Calculated properties

Experiment gives ZrN (Fm-3m) a volume of 11.99 Å³/atom (diffraction). According to LAK, B1 ZrN has a mean atomic volume of 12.4 Å^3/atom.
At the PET-MAD-S 1.6 (machine-learned potential) level, SiSn [Pmm2] shows a mean atomic volume of 27.2 Å^3/atom.
At the PET-OMat-S+D3(BJ) (machine-learned potential) level, TaCl2I2 [Immm, No. 71] shows a mean atomic volume of 29.9 Å^3/atom.
According to PBE, LaPt2Si [R-3m] (+1% uniaxial strain along [11-20]) has a mean atomic volume of 20.8 Å^3/atom.
At the r²SCAN level, Na4LiBr5 [I4/mmm, No. 139] ([001] axis strained uniaxially by -0.5%) shows a mean atomic volume of 25.2 Å^3/atom.
At the PBE+D3(BJ) level, NiRuCl6 [C2, No. 5] shows a mean atomic volume of 21.7 Å^3/atom.
At the PBE level, HfZrMo4 [F-43m, No. 216] (at 10 gigapascals) shows a mean atomic volume of 17.4 Å^3/atom.
At the CHGNet 0.3.0 (machine-learned potential) level, CsBiF4 [R-3m, No. 166] (at 3 gigapascals) shows a mean atomic volume of 19.1 Å^3/atom.
According to PET-OMat-S (machine-learned potential), Hf4ZrTa5Si6 [P3, No. 143] has a mean atomic volume of 17.4 Å^3/atom.
At the r²SCAN level, In3Ga3PAs5 [Pmm2, No. 25] shows a mean atomic volume of 25.1 Å^3/atom.
According to PBEsol, Zr4HfN5 [R-3m, No. 166] has a mean atomic volume of 11.7 Å^3/atom.
Experiment gives Ti (Im-3m) at ambient pressure a volume of 17.68 Å³/atom (298 K, diffraction). At the optB88-vdW level, bcc Ti (at 2 gigapascals) shows a mean atomic volume of 16.6 Å^3/atom.